Computed values

Within r2SCAN+rVV10, orthorhombic Mo2TiZrSi4 (space group Pmm2) is found to have a mean density of states in a window of roughly ±0.2 eV centred on E_F of 0.566 states/eV per atom.
A sheet of Sb4S3Te3 was studied in PBE+D3(BJ) (remark: doubtful), where its E_vac − E_CBM equals 5.01 eV.
monoclinic NiPtFe2 (space group P2/m) was studied in r²SCAN, where its magnetization M equals 1.76 Bohr magnetons per atom.
tetragonal AlW2 (space group P42/mnm) was studied in GGA-PBE, where its length of lattice vector a equals 9.601 Å, its length of lattice vector c equals 5.014 Å, its crystallographic density D_x equals 14.18 g/cm^3, its nearest-neighbor distance averaged over all atoms equals 2.567 Å, its minimum first-shell coordination distance d_min of W equals 2.492 Å and its longest W–neighbour distance in the first coordination sphere equals 3.165 Å.
tetragonal germanium oxide (space group I-4m2) (under biaxial strain of +2% in the (100) plane) was studied in GGA-PBE, where its length of lattice vector c equals 5.221 Å, its crystallographic density D_x equals 3.182 g/cm^3, its nearest-neighbor distance averaged over all atoms equals 1.781 Å, its minimum first-shell coordination distance d_min of O equals 1.778 Å, its longest O–neighbour distance in the first coordination sphere equals 1.787 Å and its strain perpendicular to the (100) plane equals -1.538 %. In experiments on unstrained GeO2 (rutile, P42/mnm), the density is 6.26 g/cm³ (X-ray).
trigonal GeSSe (space group P3m1) was studied in PBE+D3(BJ), where its bulk modulus K equals 38 GPa.
hydrophilite (calcium dichloride) (under biaxial strain of -2.4% in the (010) plane) was studied in GGA-PBE, where its volume equals 28.4 Å³ per atom. Experimentally, unstrained CaCl2 (Pnnm) has a volume of 28.09 Å³/atom (diffraction).
Within PBE+D3(BJ), monoclinic Ge3Si3N8 (space group C2) (under biaxial strain of +2.4% in the (010) plane) is found to have a calculated VBM–CBM gap of 2.50 eV.
rhombohedral Al2GaScS6 (space group R3) was studied in MACE-MPA-0 (machine-learned potential), where its heat of formation equals -1.06 eV/atom.
Within PBE+U, orthorhombic MnEuSi (space group Pnma) is found to have a max. atomic spin moment m_s of 6.720 Bohr magnetons.
Within LAK, orthorhombic MoThB4 (space group Cmmm) is found to have a mean density of states in a window of roughly ±0.4 eV centred on E_F of 0.323 states/eV per atom.
monoclinic Sn3InAu (space group Cc) (uniaxial strain ε = -0.5% along [001]) was studied in r²SCAN, where its length of lattice vector a equals 11.71 Å, its b-axis length equals 6.561 Å, its length of lattice vector c equals 6.559 Å, its crystallographic density D_x equals 8.807 g/cm^3, its nearest-neighbor distance averaged over all atoms equals 2.873 Å and its minimum first-shell coordination distance d_min of Sn equals 2.856 Å.